{"formula": "orthorhombic B3Si", "sg": "Imma", "case": "selenium replacing silicon (Se_Si) (site 1 of 2), 1 out of 16", "xc": "HSE06 hybrid DFT", "remark": "doubtful: the cell isn't fully relaxed", "ΔE_sub [eV]": 0.34}
{"formula": "orthorhombic copper thiophosphate", "sg": "Pmn21", "case": "tellurium replacing copper (Te_Cu) (site 1 of 2), 1 out of 12", "xc": "PBEsol+D3(BJ)", "remark": "doubtful: it includes the strain energy of another functional's geometry", "ΔE_sub [eV]": 2.90}
{"formula": "tetragonal PtNi4", "sg": "I4/m", "case": "(110) facet, 8.0 Å thick film", "xc": "rMS-RPBEl", "E_vac − EF [eV]": 4.15}
{"formula": "rhombohedral Mg4Ag3Sn", "sg": "R-3m", "xc": "MACE-MPA-0 (machine-learned potential)", "isotropic shear modulus μ (Hill approximation) [GPa]": 12.96, "Hill-averaged Young's modulus [GPa]": 35.79, "second-order elastic constant C11 [GPa]": 86.04, "second-order elastic constant C12 [GPa]": 38.52, "second-order elastic constant C13 [GPa]": 29.36, "second-order elastic constant C33 [GPa]": 84.49}
{"formula": "Sr2CuO2ClI", "sg": "I4mm", "xc": "GGA-PBEsol", "second-order elastic constant C33 [GPa]": 26.95, "second-order elastic constant C44 [GPa]": 16.86, "Poisson's ratio νH in the Hill approximation": 0.225, "polycrystalline longitudinal elastic wave velocity vl [km s⁻¹]": 3.771, "shear sound speed (polycrystalline) [km s⁻¹]": 2.246, "θD from elastic constants [K]": 272.7}
{"formula": "monoclinic Mg2B", "sg": "C2/m", "xc": "r2SCAN meta-GGA", "minimum interatomic distance [Å]": 1.819}
{"formula": "Hf5NbN6", "sg": "P-6m2", "case": "neutral H interstitial, 48-atom cell, from the pure elements", "xc": "r2SCAN+SOC", "remark": "doubtful: it includes the strain energy of another functional's geometry", "E_f [eV]": 0.27}
{"formula": "ilmenite-type calcium stannate", "case": "phosphorus replacing oxygen (P_O), 1 out of 24", "xc": "B3LYP", "computed max. energy gap near EF [eV]": 2.197, "computed gap between the highest occupied and lowest unoccupied levels [eV]": 2.197, "total spin moment per cell [μ_B]": 1, "largest local spin magnetic moment μ_spin [μ_B]": 0.373, "measured": "undoped CaSnO3 (R-3): band gap 4.4 eV (powder, optical absorption)"}
{"formula": "YCd2SbO6", "sg": "R3", "case": "neutral Sb vacancy, 40-atom cell", "xc": "DD-r2SCANH", "remark": "doubtful", "computed max. energy gap near EF [eV]": 2.024}
{"formula": "tetragonal SrCaGe", "sg": "P4/nmm", "case": "(100) facet, 22.0 Å thick film", "xc": "PBEsol+D3(BJ)", "electron affinity [eV]": 2.67}
{"formula": "Ca2MnIr4P3", "sg": "P-4m2", "xc": "r2SCAN meta-GGA", "remark": "not the ground state", "E_f [eV/atom]": -0.85}
{"formula": "tetragonal Sr2HfSnO6", "sg": "I4/m", "case": "indium replacing tin (In_Sn), 1 out of 4", "xc": "r2SCAN meta-GGA", "ΔE_sub [eV]": 2.72}
{"formula": "Bi4Se4ICl3", "sg": "Pm", "xc": "GGA-PBEsol", "volume [Å^3/atom]": 29.6}
{"formula": "tetragonal Sc2RuZn2", "sg": "I4/mmm", "case": "(110) facet, 4.5 Å thick film", "xc": "BEEF-vdW", "E_vac − EF [eV]": 4.15}
{"formula": "orthorhombic ZrIrAlGa", "sg": "Cmc21", "xc": "BLYP", "remark": "doubtful: it includes the strain energy of another functional's geometry", "E_f [eV/atom]": -0.72}
{"formula": "trigonal Ba3HfTi2O9", "sg": "P-3m1", "case": "neutral barium vacancy (V_Ba) (site 2 of 2), 30-atom host supercell", "xc": "r2SCAN+D3(BJ)", "total spin moment per cell [μ_B]": 2, "largest local spin magnetic moment μ_spin [μ_B]": 0.221}
{"formula": "cubic Ba2IrMnO6", "sg": "Fm-3m", "case": "neutral iridium vacancy (V_Ir), 40-atom host supercell", "xc": "GGA-PBEsol", "remark": "doubtful: the cells may be in different spin or electronic states, so their differences needn't come from the stated change", "DOS near EF (about ±0.4 eV) [states/eV per atom]": 0.585, "spin polarization near EF [%]": 68.36, "total spin moment per cell [μ_B]": 5.051}
{"formula": "tetragonal La2Au3ZnGa4", "sg": "P-4m2", "case": "indium replacing gallium (In_Ga) (site 1 of 3), 1 out of 16", "xc": "r2SCAN+SOC", "DOS near EF (about ±0.4 eV) [states/eV per atom]": 0.422}
{"formula": "ZrSSe", "sg": "P3m1", "case": "As substituting for Se (site 4 of 4), 25% As", "xc": "RS-DDH", "remark": "doubtful", "total spin moment per cell [μ_B]": 0.360, "largest local spin magnetic moment μ_spin [μ_B]": 0.137}
{"formula": "orthorhombic NbWRuCo5", "sg": "Pmm2", "case": "neutral niobium vacancy (V_Nb), relative to the pure elements, supercell of 32 atoms", "xc": "GGA-PBEsol", "E_f [eV]": 4.19}
{"formula": "SrAl2Se4", "sg": "Cccm", "case": "Sn substituting for Al, 1 in 16", "xc": "HSE06 hybrid DFT", "computed max. energy gap near EF [eV]": 1.671, "computed gap between the highest occupied and lowest unoccupied levels [eV]": 0.853, "total spin moment per cell [μ_B]": 1, "largest local spin magnetic moment μ_spin [μ_B]": 0.202}
{"formula": "Sr2IrPt3Ga4", "sg": "P-4m2", "case": "neutral Ga vacancy (site 3 of 3), 30-atom cell", "xc": "r2SCAN+D3(BJ)+SOC", "DOS near EF (about ±0.4 eV) [states/eV per atom]": 0.375}
{"formula": "tetragonal La2Ir4SbAs3", "sg": "P-4m2", "xc": "r2SCAN meta-GGA", "a [Å]": 4.311, "c-axis length [Å]": 10.47}
{"formula": "tetragonal RhPd8", "sg": "I4/mmm", "case": "(110) facet, 11.6 Å thick film", "xc": "MVS", "E_vac − EF [eV]": 4.97}
{"formula": "TaWSi", "sg": "Pnma", "case": "neutral Ta-on-Si antisite, 24-atom cell, from the pure elements", "xc": "r2SCAN+SOC", "remark": "doubtful: it includes the strain energy of another functional's geometry", "E_f [eV]": 3.49}
{"formula": "tetragonal InAl5", "sg": "P4/mmm", "case": "germanium replacing aluminum (Ge_Al) (site 1 of 3), 1 out of 20", "xc": "GGA-PBEsol", "ΔE_sub [eV]": 0.17}
{"formula": "Sc5Sb4Bi", "sg": "Immm", "xc": "GGA-PBEsol", "compression modulus [GPa]": 71}
{"formula": "monoclinic V5Mn6Ga", "sg": "C2/m", "xc": "vdW-DF2", "remark": "doubtful", "DOS near EF (about ±0.4 eV) [states/eV per atom]": 0.712, "spin polarization near EF [%]": -41.95, "largest local spin magnetic moment μ_spin [μ_B]": 0.940}
{"formula": "monoclinic Na6H2Cl3F", "sg": "Cm", "xc": "HSE06 hybrid DFT", "computed energy band gap [eV]": 4.76}
{"formula": "hexagonal hafnium ditelluride", "sg": "P63mc", "case": "tantalum replacing hafnium (Ta_Hf), 1 out of 8", "xc": "mBEEF", "remark": "doubtful", "DOS near EF (about ±0.4 eV) [states/eV per atom]": 0.262}
{"formula": "paraguanajuatite (bismuth selenide)", "case": "iodine replacing selenium (I_Se) (3-fold site), 1 out of 21", "xc": "r2SCAN+D3(BJ)", "remark": "doubtful", "ΔE_sub [eV]": 0.23}
{"formula": "tetragonal La2Pd3ZnGe4", "sg": "P-4m2", "case": "neutral palladium vacancy (V_Pd) (4-fold site), relative to the pure elements, supercell of 30 atoms", "xc": "BEEF-vdW", "remark": "doubtful: it includes the strain energy of another functional's geometry", "E_f [eV]": 1.79}